Computed values

| Formula | Space group | Case | Theory | Remark | Highest spin magnetic moment among all atomic sites [Bohr magnetons] | expt. |
|---|---|---|---|---|---|---|
| Co1 F6 Na1 Rb2 | No. 225 | - | HSE06 | - | 3.290 | - |
| 2H-carborundum | No. 186 | v_{C}^{×} defect, 48-atom simulation cell | PBEsol | - | 0.095 | - |
| ZrPCl | P3m1 | neutral Cl vacancy, under +2.4% of biaxial strain in the (0001) plane, 27-atom cell | r²SCAN+D3(BJ)-ATM | - | 0.069 | - |
| zinc-blende aluminium arsenide | - | Al_{As}^{×} defect, 32-atom simulation cell | PBE | - | 0.179 | - |
| (001) rutile-type chromium(IV) oxide surface | - | d_slab = 5.8 Å | r²SCAN | - | 2.770 | - |
| RbFeCl3 | P63/mmc | - | HSE06 | - | 3.644 | ordered moment 2 μB (for Fe, 1.6 K, neutron powder diffraction) |
| Co1 Nb1 Sn1 | No. 119 | Fe_{Co} defect, -1.5% (001) epitaxial strain, dopant fraction 1/8 | PBEsol | - | 0.600 | - |
| Al3 As1 P1 Sb1 | No. 156 | v_{Sb}^{×} defect, 24-atom simulation cell | r²SCAN | - | 0.079 | - |
| cadmium metastannate | No. 12 | N_{O} defect (next to 3 Cd and 1 Sn), 8.33% N doping | PBEsol | doubtful | 0.493 | - |
| CeLaTe6 | Amm2 | sheet, 1 layer | r²SCAN | - | 0.850 | - |
| (110) chromium(III) tantalate surface | No. 109 | d_slab = 4.7 Å | PBE | - | 2.970 | - |
| (11-20) silver chromium disulfide surface | No. 160 | d_slab = 5.2 Å | vdW-DF-cx | - | 3.160 | - |